DFT results

| crystal | symmetry | experiment | theory | result |
|---|---|---|---|---|
| ordered Rb$_{0.5}$K$_{0.5}$CoO$_2$ | P$\bar{1}$ | - | PBE+U | total magnetic moment per atom 0.00 μ_B/atom |
| alpha-AgSbS2 | C2/c | volume = 23.17 Å³/atom (diffraction) | MACE-MPA-0 (machine-learned potential) | V/N 24.7 Å^3/atom |